[LDA] PdGaO2 (P63/mmc): electronic density of states near the Fermi level (within about 0.4 eV) = 0.185 states/eV per atom
[r²SCAN] MgFeF4 (C2/c): largest atomic spin magnetic moment = 3.567 μ_B
[r2SCAN0] hexagonal diamond Si (P63/mmc), F substituting for Si, 1 in 36: theoretical largest gap near E_F = 0.422 eV, theoretical highest occupied to lowest unoccupied eigenvalue gap = 0.000 eV; vs measured: undoped Si (4-layer polytype, P63/mmc): band gap 1.2 eV (optical transmission)
[HSE06] Ta4WRu (P4/mmm) (remark: doubtful: it includes the strain energy of another functional's geometry): ΔH_f = -0.32 eV per atom
[r²SCAN] fergusonite LuNbO4 (C2/c), (010) surface, 16.2 Å film: electron affinity = 3.73 eV
[MACE-MPA-0+D3(BJ) (machine-learned potential)] KCaSbI6 (P312): c44 = 5.60 GPa, Poisson's ratio from the Hill-averaged bulk and shear moduli = 0.337, speed of sound (longitudinal, polycrystalline) = 2.234 km s⁻¹, polycrystalline transverse sound velocity = 1.107 km s⁻¹, Debye characteristic temperature from elastic data = 104.7 K
[HSE06+D3(BJ)] TaCoTe2 (P21/c), P_Te (5-fold site), 1 of 16 replaced (remark: doubtful: the run may have ended in a false, metastable or unconverged electronic or spin state): electronic density of states near the Fermi level (within about 0.4 eV) = 0.355 states/eV per atom
[optB88-vdW] La3Ga2Ge4, (001) film, about 8 Å thick (on the ordered crystal's own axes), with In for the outermost Ga: electronic density of states near the Fermi level (within about 0.2 eV) = 0.466 states/eV per atom
[r²SCAN] TaWC (P-3m1), V_C^0 (next to 6 W), 48-atom supercell: electronic density of states near the Fermi level (within about 0.4 eV) = 0.334 states/eV per atom
[HISS] TiV2Mn (Immm): electronic density of states near the Fermi level (within about 0.4 eV) = 0.719 states/eV per atom
[r²SCAN] Zn3SSe2 (P3m1), V_S^0 (site 1 of 2), 36-atom supercell: mean outward relaxation of the nearest neighbours around the defect = -0.218 angstrom, maximum atomic displacement in the host lattice = 0.719 angstrom
[rVV10] C3NH5Br (P-1), 2D sheet, layer number N = 1 (remark: doubtful: two programs disagree under rVV10): m_h* (harmonic average over directions) = 3.592 m_e
[PBEsol] V7Pt (I4/mmm), (100) surface, 10.5 Å film: WF = 4.77 eV
[MACE-MPA-0 (machine-learned potential)] Zr2NbCN2 (I4/mmm), neutral Zr vacancy, 30-atom cell, from the pure elements: energy of formation = 3.67 eV
[r²SCAN] MgNb2Ir3 (P4/mmm), (110) facet, 8.2 Å slab: ⟨d_NN⟩ = 2.638 angstrom, slab thickness d between the centres of the outermost atoms = 6.907 angstrom, minimum interatomic distance = 2.531 angstrom
[r²SCAN] Co5Se8 (F-43m), (001) facet, 9.7 Å slab: specific surface energy = 0.43 J/m^2
[SevenNet-l3i5 (machine-learned potential)] Mo2C (I4/mcm): volume = 11.8 Å³ per atom
[PBEsol] Al2TaNbO8 (Cm), Zn substituting for Al (site 1 of 2), 1 in 8: total magnetic moment per cell = 1 μ_B, largest atomic spin magnetic moment = 0.247 μ_B
[GW (G0W0 from r2SCAN)] BSe (Fmm2), sheet, 2 layers (remark: doubtful: the result may owe much to the strain of another method's geometry): theoretical lowest direct band-gap energy E_dir = 4.533 eV
[r²SCAN] ZnCd3Se4 (P-43m), Hg_Zn, 1 of 4 replaced: theoretical largest gap near E_F = 0.990 eV, theoretical highest occupied to lowest unoccupied eigenvalue gap = 0.990 eV
[HSE06] Ga2Al2AsSb3 (Pm): theoretical largest gap near E_F = 1.070 eV, theoretical highest occupied to lowest unoccupied eigenvalue gap = 1.070 eV
[HSE12] CsCl-type ScPt, (110) facet, 13.8 Å slab (remark: doubtful: it includes the strain energy of another functional's geometry): specific surface energy = 1.34 J/m^2
[r²SCAN] Hg3ZnTe4 (R3m), Ag_Hg (site 3 of 3), 1 of 12 replaced: unit cell dimension a = 4.537 angstrom, c = 44.89 angstrom, mean distance between the dopant and its 4 nearest neighbours = 2.742 angstrom, relative change in volume per atom = -1.156 %
[r2SCAN+D4] Ba3AgSb2O9 (P-3m1), H_i^0, 45-atom cell, μ_i = μ_i(pure element) (remark: doubtful: a missing or small moment may come from starting with too little spin, or none): energy of formation = -0.99 eV
[HSE06] La5RuSn2 (Pbam): electronic density of states near the Fermi level (within about 0.4 eV) = 0.691 states/eV per atom
[r2SCAN+SOC] SrZn2Ge2 (P4/nmm): ΔH_f = -0.42 eV per atom
[r²SCAN] RuB2, (110) film, about 7 Å thick, with C for the outermost B: electronic density of states near the Fermi level (within about 0.2 eV) = 0.321 states/eV per atom
[PBEsol] Y3Co2, (0001) film, about 12 Å thick, with Er for the outermost Y: magnetic moment per atom = 0.51 μB/atom
[r²SCAN] PtAu3 (I4/mmm), (100) surface, 10.3 Å film: specific surface energy = 1.32 J/m^2
[HSE06] Mg2Zn3S4Se (I-4m2), (100) facet, 7.8 Å slab: ⟨d_NN⟩ = 2.343 angstrom, slab thickness d between the centres of the outermost atoms = 6.630 angstrom, minimum interatomic distance = 2.284 angstrom
[rev-vdW-DF2] Ba2Ir2BGe2 (C2/m), V_B^0, 28-atom supercell: electronic density of states near the Fermi level (within about 0.4 eV) = 0.372 states/eV per atom
[r²SCAN] Ni4AgAl5 (P4/mmm), (110) facet, 6.1 Å slab: electronic density of states near the Fermi level (within about 0.2 eV) = 0.439 states/eV per atom